First-principles data

| Compound | Symmetry | System | Method | Remark | Result | lab value |
|---|---|---|---|---|---|---|
| LuLa3O6 | #6 | +1.8% shear strain between [001] and [010] | PBE | - | average nearest-neighbor distance 2.294 Å; min. Lu–1NN distance 2.153 Å; maximum distance from Lu to its first-shell neighbors 2.430 Å | - |
| NbCrCN | #123 | on the lattice of TiNbCN | PBE | - | total magnetic moment per atom 0.64 μ_B/atom | - |
| Al4P2AsSb | P-42m | -2.4% uniaxial strain along [110] | GFN1-xTB (tight binding) | - | mean atomic volume 22.0 Å³/atom | - |
| IrZn | #221 | - | PBEsol | - | C44 138.9 GPa; νH 0.336; longitudinal acoustic velocity (polycrystalline average) 4.729 km/s; isotropic aggregate VS 2.353 km/s; Debye temperature derived from elastic moduli 330.6 K | - |
| Hf3Ta3C2N | #143 | - | r²SCAN | - | near-Fermi-level density of states (DOS, window half-width ≈ 0.2 eV) 0.571 states/eV per atom | - |
| GeSiC2 | P-6m2 | +1.5% biaxial strain in the (0001) plane, other dimensions held | PBE+D3(BJ) | without LO-TO splitting | highest optical phonon frequency at Γ 866 cm-1 | - |
| nickel (Ni) | - | - | r²SCAN | - | mean atomic volume 10.5 Å³/atom | volume 10.94 Å³/atom (293 K, diffraction) |
| magnesium metagermanate (MgGeO3) | #99 | - | PBE+D3(BJ) | - | mean atomic volume 11.4 Å³/atom | MgGeO3 (C2/c): volume 10.88 Å³/atom (293 K, diffraction) |
| SnCs4PI3 | #187 | +1.5% uniaxial strain along [0001] | PBE+D3 | - | axial stress under uniaxial loading (tensile positive) 0.639 GPa | - |
| YH3 | Pm-3m | - | PBE | - | Hill shear modulus 14.67 GPa; Young's modulus E in the Hill approximation 38.70 GPa; C11 99.15 GPa; C12 3.90 GPa; C44 4.76 GPa | - |
| AlEu2Si | #15 | - | PBE+U | - | heat of formation -0.35 eV/atom | - |
| AlGa2PAs2 | #44 | - | HSE06@PBE | - | calculated band gap Eg 1.73 eV | - |
| CrLiSSe | #8 | - | PBEsol | - | average of the 6 shortest interatomic distances from the Cr site 2.446 Å | - |
| GeSSe | - | sheet, -3% biaxial strain in its plane | PBE | - | min. Ge–1NN distance 2.420 Å | - |
| ordered Ba0.5Sr0.5Au5 | #191 | - | PBEsol | - | mean atomic volume 21.0 Å³/atom | - |
| ordered Ga0.5Al1.5BP3 | #8 | -1.5% biaxial strain in the (100) plane | HSE06@PBE | - | calculated direct band gap 1.412 eV | - |
| D023 HfAl3 | I4/mmm | at 2.5 GPa | PBE | - | near-Fermi-level density of states (DOS, window half-width ≈ 0.2 eV) 0.284 states/eV per atom | - |
| RuNbO4 | Cmmm | - | revPBE | - | near-Fermi-level density of states (DOS, window half-width ≈ 0.2 eV) 0.660 states/eV per atom; spin polarization ratio near the Fermi energy -22.11 %; largest local spin magnetic moment μ_spin 0.293 μB | - |
| ordered W0.25Mo0.75Te2 | #6 | +3% biaxial strain in the (001) plane, other dimensions held | r²SCAN | - | near-Fermi-level density of states (DOS, window half-width ≈ 0.4 eV) 0.336 states/eV per atom | - |
| LiAgTa2O6 | R32 | - | PBE | - | calculated direct band gap 1.999 eV | - |
| NiFeRu2 | #12 | - | PW91 | - | near-Fermi-level density of states (DOS, window half-width ≈ 0.2 eV) 1.119 states/eV per atom; average electron speed at the Fermi level 3.622 10⁵ m/s; spin polarization ratio near the Fermi energy -3.62 %; largest local spin magnetic moment μ_spin 2.335 μB | - |
| ordered Sn0.5Ge1.5SiN4 | #6 | - | SevenNet-0 (machine-learned potential) | - | Debye temperature derived from elastic moduli 535.6 K | - |
| ordered K0.5Na0.5CrF4 | #71 | - | PET-OMat-S (machine-learned potential) | - | incompressibility 39 GPa | - |
| CuLi2TlO2 | #107 | - | MACE-MPA-0 (machine-learned potential) | - | C44 2.06 GPa; νH 0.389 | - |
| ordered Ga0.5Al0.5P | #160 | - | PBE | - | mean atomic volume 20.9 Å³/atom | - |
| zinc-blende ZnS | F-43m | -1.6% uniaxial strain along [110] | PBE | without LO-TO splitting | highest optical phonon frequency at Γ 266 cm-1 | unstrained ZnS (F-43m): highest zone-centre phonon 276.9 cm⁻¹ (inelastic neutron scattering at room temperature) |
| ordered Hf0.25Zr0.5Ti0.25O2 | #65 | - | PBE | - | heat of formation -3.33 eV/atom | - |
| carbon (C) | #166 | - | rev-vdW-DF2 | - | a 2.465 Å; length of lattice vector c 20.55 Å; mass per unit volume 2.213 g/cc; average nearest-neighbor distance 1.423 Å; min. C–1NN distance 1.423 Å; maximum distance from C to its first-shell neighbors 1.423 Å | C (phase not stated): density 3.51 g/cm³ |
| PdNi7Si8 | Cm | - | PBEsol | - | a 10.36 Å; cell parameter along the b axis 6.706 Å; length of lattice vector c 7.630 Å; mass per unit volume 6.321 g/cc; average nearest-neighbor distance 2.280 Å; β angle of the conventional unit cell 132.7 ° | - |
| iron (Fe) | #213 | - | SevenNet-l3i5 (machine-learned potential) | - | mean atomic volume 10.6 Å³/atom | Fe (Im-3m): volume 11.64 Å³/atom (10 K, diffraction) |
| Ni3Pd | #123 | -3.6% uniaxial strain along [110] | r²SCAN | - | near-Fermi-level density of states (DOS, window half-width ≈ 0.2 eV) 1.346 states/eV per atom; spin polarization ratio near the Fermi energy -75.88 %; largest local spin magnetic moment μ_spin 0.883 μB | - |
| ordered Cd0.375Zn0.625S | #156 | +2% uniaxial strain along [1-100] | Stillinger-Weber (force field) | - | mean atomic volume 21.7 Å³/atom | - |